SrAlGaGe2 [I-4m2, no. 119] was studied in r²SCAN (remark: doubtful: it relaxed to a cell whose proportions differ from the given one's by over 8%; without LO-TO splitting), where its maximum zone-center phonon frequency (no LO-TO splitting) equals 293 cm-1. BaAl2Ga2 [I4/mmm, no. 139] was studied in TM, where its mean atomic volume equals 22 Å3/atom. Within r²SCAN+SOC, BaPdCdGa [R3m, no. 160] (+2% axial strain in the [0001] direction) is found to have an average DOS within approximately ±0.2 eV of the Fermi level of 0.566 states/eV per atom, a mean Fermi speed of 5.197 10⁵ m/s, a strain energy of 1.032 meV per atom and a uniaxial stress (+ tensile, − compressive) of 0.711 GPa. Experiment gives unstrained WS2 (P63/mmc) a volume of 17.68 Å³/atom (diffraction). Within rev-vdW-DF2, 2H-WS2 (+2% (0001) biaxial strain) is found to have a mean atomic volume of 19 Å3/atom. Within PET-MAD-S 1.6 (machine-learned potential), Ca4N2BrI [R-3m] is found to have a mean atomic volume of 22 Å3/atom. Na2InSbI6 [R3] was studied in GGA-PBEsol, where its θD from elastic constants equals 100.5 K. LuCu2GaS4 [I-4, no. 82] was studied in DD-RSH-CAM, where its calculated band gap Eg equals 3.3 eV. Ca2CuSi [Fm-3m, no. 225] was studied in HSE, where its softest optical mode frequency at q = 0 (negative if unstable) equals 70.19 cm-1.